Simulation summary

When SrMgLa2 (Pmm2) is calculated with HSE06 (remark: without LO-TO splitting), the highest-frequency Γ mode without LO–TO splitting is 169 cm^-1. When Ba4SrO5 (I4/m) (applied [110]–[001] shear of +1.12%) is calculated with r²SCAN (remark: without LO-TO splitting), the highest-frequency Γ mode without LO–TO splitting is 309 cm^-1. We ran PBEsol on YScAgIn (F-43m) (remark: without LO-TO splitting) and found that its highest-frequency Γ mode without LO–TO splitting is 173 cm^-1. When MnIrTe (F-43m) is calculated with HSE06 (remark: without LO-TO splitting), the highest-frequency Γ mode without LO–TO splitting is 190 cm^-1. When HgZn8 (I4/mmm) is calculated with r²SCAN (remark: without LO-TO splitting), the highest-frequency Γ mode without LO–TO splitting is 164 cm^-1. We ran HSE06 on Ba2SrAs2 (P-3m1) (+1.5% biaxial strain parallel to (0001)) (remark: without LO-TO splitting) and found that its highest-frequency Γ mode without LO–TO splitting is 135 cm^-1. We ran r²SCAN+D3(BJ) on TiSnSe4 (P-3m1) (remark: without LO-TO splitting) and found that its highest-frequency Γ mode without LO–TO splitting is 279 cm^-1. When Sc2GeTe (R3m) is calculated with PET-MAD-S 1.6 (machine-learned potential) (remark: without LO-TO splitting), the highest-frequency Γ mode without LO–TO splitting is 236 cm^-1. We ran PET-OMat-S (machine-learned potential) on W2V4C5Si (P3m1) (remark: without LO-TO splitting) and found that its highest-frequency Γ mode without LO–TO splitting is 729 cm^-1. When Nb4CuAl (I422) is calculated with PBEsol (remark: without LO-TO splitting), the highest-frequency Γ mode without LO–TO splitting is 405 cm^-1. We ran PBEsol on Sr2AlO4 (I4/mmm) (remark: without LO-TO splitting) and found that its highest-frequency Γ mode without LO–TO splitting is 649 cm^-1. When CaLa2Ga3 (P4/mmm) is calculated with LDA (remark: without LO-TO splitting), the highest-frequency Γ mode without LO–TO splitting is 183 cm^-1. When Sc2HfZn (P4/mmm) is calculated with PBEsol (remark: without LO-TO splitting), the highest-frequency Γ mode without LO–TO splitting is 198 cm^-1. We ran PET-OMAD-S (machine-learned potential) on L12 TaRh3 (Pm-3m) (-3.6% uniaxial strain along [110], other dimensions held) (remark: without LO-TO splitting) and found that its highest-frequency Γ mode without LO–TO splitting is 277 cm^-1. When M-YTaO4 (C2/c) (at p = 1.5 GPa) is calculated with PBEsol (remark: without LO-TO splitting), the highest-frequency Γ mode without LO–TO splitting is 809 cm^-1. When YTaO4 (C2/c) at ambient pressure is measured, the highest zone-centre phonon is 825 cm⁻¹ (powder, Raman at room temperature). We ran HSE06 on ZrC (P6/mmm) (at the lattice parameters of ZrO) (remark: without LO-TO splitting) and found that its highest-frequency Γ mode without LO–TO splitting is 792 cm^-1.